At the HSE06 level, Cs4Au2BiP [Amm2] shows a mean atomic volume of 40.7 Å³/atom.
At the PBEsol level, MgBaF₂ [R3̄m] shows a mean atomic volume of 23.0 Å³/atom.
According to SevenNet-0 (machine-learned potential), Cu₃Pd₃PtFe [Pmm2] has a mean atomic volume of 13.8 Å³/atom.
At the LDA level, MgCoIrSn [F-43m] shows a mean atomic volume of 14.3 Å³/atom.
According to r²SCAN, orthorhombic CuSrO₂ (+2% uniaxial strain parallel to [010]) has a mean atomic volume of 13.5 Å³/atom.
According to BEEF-vdW, BiSb2Te4 [R-3m] has a mean atomic volume of 35.2 Å³/atom.
According to HSE06, BeMg2SeTe2 [Imm2] (+2.4% biaxial strain in the (010) plane) has a mean atomic volume of 28.0 Å³/atom.
According to HSE06, V₈TaZr₃ [R3m] has a mean atomic volume of 15.9 Å³/atom.
According to PET-MAD-S 1.6 (machine-learned potential), Pb₈S₅SeTe₂ [P2/m] has a mean atomic volume of 29.1 Å³/atom.
According to rev-vdW-DF2, ordered GaSe₀.₅S₀.₅ [P3̄m1] has a mean atomic volume of 23.4 Å³/atom.
In the lab, unstrained Cr2B (I4/mcm) shows a volume of 9.67 Å³/atom (diffraction). According to HSE06, Cr2B [Fddd] (+3.6% biaxial strain in the (001) plane) has a mean atomic volume of 9.5 Å³/atom.
According to r²SCAN, Ti2GaC [R3m] (+2% uniaxial strain along [1-100]) has a mean atomic volume of 13.8 Å³/atom.
According to PBEsol, SnMg₇ [P6̄m2] has a mean atomic volume of 22.4 Å³/atom.
According to PBEsol, CrIr5 [Cmmm] (spins up-up-down) has a mean atomic volume of 13.6 Å³/atom.
According to EAM (force field), Al₃Pt₂Co₃ [R3̄m] has a mean atomic volume of 13.2 Å³/atom.
According to r²SCAN, Ca3FeNb2O9 [P-3m1] has a mean atomic volume of 12.4 Å³/atom.
At the r²SCAN level, MoSrS₃ [Pm3̄m] (at a pressure of 3 GPa) shows a mean atomic volume of 20.8 Å³/atom.
According to r²SCAN, Nb3V [Cmcm] (-2% uniaxial strain along [001]) has a mean atomic volume of 16.8 Å³/atom.
Experimentally, Cu2La2O5 (Pbam) has a volume of 12.52 Å³/atom (296 K, diffraction). According to MACE-MPA-0 (machine-learned potential), Cu₂La₂O₅ [P4₂/m] has a mean atomic volume of 13.8 Å³/atom.
Measurements on HgCN2 (P21/c) find a volume of 15.25 Å³/atom (diffraction). According to rev-vdW-DF2, mercury(II) cyanamide (HgCN₂) [P2₁/c] has a mean atomic volume of 15.7 Å³/atom.
At the PET-MAD-S 1.6 (machine-learned potential) level, LiNaBi2S4 [P2/m] shows a mean atomic volume of 22.8 Å³/atom.
At the PET-OMat-S (machine-learned potential) level, Co₄Ag [I4/m] shows a mean atomic volume of 12.3 Å³/atom.
At the SevenNet-l3i5 (machine-learned potential) level, Cd2LaNi [Cmcm] shows a mean atomic volume of 22.4 Å³/atom.
At the MACE-MPA-0 (machine-learned potential) level, HgSnPb₂Se₄ [P2/m] shows a mean atomic volume of 27.8 Å³/atom.